## tetragonal BaSr4Zn (P4/mmm, No. 123)
r2SCAN meta-GGA results
mean atomic volume: 48.1 Å³ per atom

## La3Pd20Si6 (Fm-3m)
r2SCAN meta-GGA results
mean atomic volume: 16.3 Å³ per atom

## InGa2Sn2 (I4/mmm)
r2SCAN meta-GGA results
mean atomic volume: 25.4 Å³ per atom

## tetragonal Cs2CrCl5 (P4/mmm, No. 123)
r2SCAN+U+rVV10 results
mean atomic volume: 32.2 Å³ per atom

## orthorhombic GeS (Fddd, No. 70)
r2SCAN meta-GGA results
mean atomic volume: 21.5 Å³ per atom
lab value: GeS (Pnma): volume 20.48 Å³/atom (diffraction)

## Ca2Ag3InSn4 (P-4m2)
r2SCAN meta-GGA results
mean atomic volume: 25.1 Å³ per atom

## cubic LiGdPt4 (F-43m, No. 216)
r2SCAN meta-GGA results
mean atomic volume: 17.8 Å³ per atom

## tetragonal Co2AlSi (P4/mmm, No. 123)
r2SCAN meta-GGA results
mean atomic volume: 10.9 Å³ per atom

## rhombohedral YCuAl4Ge2 (R-3m, No. 166)
r2SCAN meta-GGA results
mean atomic volume: 18.8 Å³ per atom

## tetragonal Mg3AgIn12 (P4/mmm, No. 123)
r2SCAN meta-GGA results
mean atomic volume: 24.1 Å³ per atom

## tetragonal YNi2Si3 (I4/mmm, No. 139)
r2SCAN meta-GGA results
mean atomic volume: 15.0 Å³ per atom

## CaPd2Ge2 (I4/mmm)
r2SCAN meta-GGA results
mean atomic volume: 18.8 Å³ per atom

## orthorhombic Y2MgS4 (Cmc2_1, No. 36)
r2SCAN meta-GGA results
mean atomic volume: 21.7 Å³ per atom

## monoclinic Ag2Au2Ga3 (C2/m, No. 12)
r2SCAN meta-GGA results
mean atomic volume: 18.3 Å³ per atom

## triclinic (O2)PbF5 (P-1, No. 2)
r2SCAN+rVV10 results
mean atomic volume: 15.1 Å³ per atom

## monoclinic CrZr2Se4 (C2/m, No. 12)
r2SCAN meta-GGA results
mean atomic volume: 22.1 Å³ per atom